Calculated properties

DFT-r2SCAN run on scandium orthoniobate (ScNbO₄) (P4̄m2) (remark: doubtful) finished: conduction-band effective mass = 0.68 m_0
PET-MAD-S 1.6 (machine-learned potential) run on tetragonal rutile stannic oxide, (001) plane strained biaxially by +3% (remark: without LO-TO splitting) finished: ω_max(Γ) = 710 1/cm; vs experimental value: unstrained SnO2 (rutile, P42/mnm): highest zone-centre phonon 782 cm⁻¹ (single crystal, B2g)
PBE+U run on AsBiNi₂O₆ (Cmcm) finished: maximum atom-resolved spin moment = 1.790 μ_B
DFT-PBEsol run on CuAu-type GaInP₂ finished: V/N = 23.0 Å³/atom
MS2 run on Ge₂MoSi₄W₂ (C2/m) finished: mean density of states in a window of roughly ±0.2 eV centred on E_F = 0.102 states/eV per atom
PBE+D3(BJ) run on Ga3AlAs4 (Amm2), -1.5% uniaxial strain along [001] finished: calculated E_gap = 0.37 eV; vs experimental value: Ga0.75Al0.25As (alloy, F-43m): band gap 1.81 eV (film, 300 K, direct, reflectivity)
DFT-PBEsol run on SeSn₃Te₂ (P3̄m1), (0001) plane strained biaxially by -0.75% (remark: without LO-TO splitting) finished: ω_max(Γ) = 144 1/cm
DFT-PBE run on NbSi₈Ti₄Zr₃ (Pmm2), (001) plane strained biaxially by +1.6% finished: V/N = 16.3 Å³/atom
HSE06@PBE run on Ge₄S₂SeTe (Pm), uniaxial [100] strain of +2% finished: calculated E_gap = 1.09 eV
MACE-MPA-0 (machine-learned potential) run on BiSbSe₃, free-standing 2D crystal (remark: without LO-TO splitting) finished: ω_max(Γ) = 215 1/cm
DFT-PBE run on AuNi₃ (Pm3̄m) finished: ρ_calc = 12.24 g/cc, avg. NN distance r_NN = 2.616 Å, lattice parameter a = 3.699 Å, average distance from the Au site to its 12 nearest neighbors = 2.616 Å
PW91 run on fcc Ir (Fm-3m) finished: mean density of states in a window of roughly ±0.2 eV centred on E_F = 0.948 states/eV per atom, average electron speed at the Fermi level = 7.722 10⁵ m/s, Hill-averaged shear modulus G_H = 218.8 GPa, VRH Young's modulus = 542.2 GPa, C11 = 580.1 GPa, C12 = 229.7 GPa; vs experimental value: shear modulus 214 GPa, Young's modulus 528 GPa (fcc, 293 K), C11 580 GPa (single crystal, 300 K), C12 242 GPa (fcc, 298 K)